Calculated properties

TiAl3-type Pt<sub>3</sub>V by rVV10 (remark: in its own antiferromagnetic order) => magnetic moment per atom 0.00 μ_B/atom; vs experiment: saturation moment per atom = 0.025 μB (4.2 K, high-field magnetization to 150 kOe)
L12 FePd<sub>3</sub> by vdW-DF-cx => magnetic moment per atom 1.07 μ_B/atom; vs experiment: saturation moment per atom = 1.1 μB (Cu3Au type, polycrystal, atomically ordered, extrapolated to 0 K, magnetisation)